L21 TiCu2Al, biaxial ε∥ = -1.6%, (001) plane | HSE | volume 13.4 Å3/atom [observed: unstrained TiCu2Al (Fm-3m): volume 13.66 Å³/atom (diffraction)]